| Compound | Symmetry | Case | Functional | Remark | Result | observed |
|---|---|---|---|---|---|---|
| w-BN | P63mc | -0.75% biaxial strain in the (0001) plane | PET-OMat-S (machine-learned potential) | - | energy relative to the unstrained cell 2.443 meV/atom; mean in-plane stress, positive in tension -8.563 GPa | - |
| trigonal HgBeS2 | #156 | - | DFT-LDA | doubtful | elastic constant C44 21.73 GPa | - |
| hexagonal ordered Na0.5Li0.5Te | #194 | (0001) biaxial strain, ε = +0.75% | DFT (PBEsol) | - | volume 27.8 Å³ per atom | - |
| HfSiO4 | Cmmm | - | r²SCAN+D3(BJ)-ATM | - | volume 10.1 Å³ per atom | HfSiO4 (I41/amd): volume 10.73 Å³/atom (diffraction) |
| trigonal GaAl2P3 | #156 | (0001) biaxial strain, ε = -2.4% | PBE0@PBE | - | calculated smallest direct gap 4.074 eV | - |
| LaCu4Ni | Cmmm | - | revPBE | - | density of states within about 0.2 eV of the Fermi level 0.531 states/eV per atom | - |
| trigonal ordered AlSe0.75S0.25 | #156 | uniaxial [11-20] strain of +1% | PBE+D3(BJ) | without LO-TO splitting | highest zone-center phonon frequency 469 cm⁻¹ | - |
| trigonal YAlO3 | #156 | - | PBE+D3(BJ) | - | elastic Debye temperature 432.8 K | - |
| orthorhombic TiTa2NbO8 | #71 | - | optB88-vdW | - | density of states within about 0.4 eV of the Fermi level 0.563 states/eV per atom | - |
| orthorhombic Cd2CuO3 | #71 | (100) biaxial strain, ε = +1% | DFT (PBEsol) | - | density of states within about 0.2 eV of the Fermi level 0.142 states/eV per atom; energy relative to the unstrained cell 2.518 meV/atom; mean in-plane stress, positive in tension 3.514 GPa | - |
| CaZnO2 | P3m1 | - | DFT (PBEsol) | - | lattice constant a 3.225 Å; lattice constant c 15.33 Å; density 4.958 g/cm³; mean distance to the nearest neighbour 2.238 Å; shortest distance from O to its first shell of neighbours 2.196 Å; longest distance from O to its first shell of neighbours 2.340 Å | - |
| hexagonal PbHgSSe | #187 | - | PBE+D3(BJ) | - | volume 31.7 Å³ per atom | - |
| β-Si3N4 | - | (0001) biaxial strain, ε = +3.6% | DFT (PBEsol) | - | volume 11.1 Å³ per atom | unstrained Si3N4 (P63/m): volume 10.39 Å³/atom (150 K, diffraction) |
| C15 ZrFe2 | Fd-3m | -0.75% uniaxial strain along [110] | DFT (PBE) | - | calculated band gap 0.00 eV | - |
| RuNbO4 | Cmmm | +2.4% uniaxial strain along [010], other dimensions held | DFT (PBE) | - | density of states within about 0.2 eV of the Fermi level 0.697 states/eV per atom | - |
| rhombohedral ordered CdS0.5Se0.5 | #160 | (0001) biaxial strain, ε = -1% | DFT (PBEsol) | - | energy relative to the unstrained cell 1.782 meV/atom; mean in-plane stress, positive in tension -0.940 GPa | - |
| monoclinic GeTi3O8 | #5 | - | rigid-ion Morse (force field) | - | volume 22.6 Å³ per atom | - |
| cubic YPdGe | #216 | - | PET-MAD-S 1.6 (machine-learned potential) | without LO-TO splitting | highest zone-center phonon frequency 179 cm⁻¹ | - |
| monoclinic In2GaYN4 | #6 | uniaxial [001] strain of +2% | r2SCAN meta-GGA | - | longest distance from In to its first shell of neighbours 2.189 Å; mean transverse strain -0.764 % | - |
| hexagonal Mg6AlSn | #187 | (11-20) biaxial strain, ε = +0.75% | DFT (PBE) | - | density of states within about 0.2 eV of the Fermi level 0.381 states/eV per atom; energy relative to the unstrained cell 0.610 meV/atom; mean in-plane stress, positive in tension 0.562 GPa | - |
| tetragonal CaGe2 | #139 | - | PBE+D3(BJ) | - | density of states within about 0.2 eV of the Fermi level 0.438 states/eV per atom; mean Fermi velocity 8.648 10⁵ m/s | - |
| tetragonal ordered BaPd2P0.5As1.5 | #99 | (110) biaxial strain, ε = +1% | DFT (PBE) | - | mean in-plane stress, positive in tension 0.574 GPa | - |
| LiNbS3 | R-3c | - | DFT (PBEsol) | - | formation energy -0.92 eV per atom | - |
| cubic Na2PtH6 | #225 | (001) biaxial strain, ε = +3% | DFT (PBEsol) | - | volume 10.9 Å³ per atom | - |
| Pb3Si | R3m | - | r2SCAN meta-GGA | - | formation energy 0.36 eV per atom | - |
| TaAsI | P-6m2 | - | PBE+D3(BJ) | - | formation energy -0.14 eV per atom | - |
| GaB2N2P | P3m1 | at 10 GPa | TASK | - | hole mass (harmonic mean over directions) 0.314 m_e | - |
| KBiO2 | R-3m | - | HSE06@PBE | - | calculated smallest direct gap 2.846 eV | - |
| Se | P3121 | +1% biaxial strain in the (0001) plane | PBE+D3(BJ) | doubtful | static dielectric constant 23.5 | unstrained Se (trigonal, P3121): static permittivity 8.5 |
| FeNiP2Br2 | Pm | -3.6% biaxial strain in the (001) plane | r2SCAN meta-GGA | doubtful: it relaxed to a cell whose proportions differ from the given one's by over 8% | volume 17.2 Å³ per atom | - |
| hexagonal Cr2N | - | - | r²SCAN+rVV10 | doubtful: it includes the strain energy of another functional's geometry | formation energy -0.32 eV per atom | formation enthalpy -25.2 kcal/mol (hexagonal) |
| trigonal AlBP2 | #164 | at the lattice parameters of AlBAs2 | r²SCAN+rVV10 | - | calculated band gap 0.00 eV | - |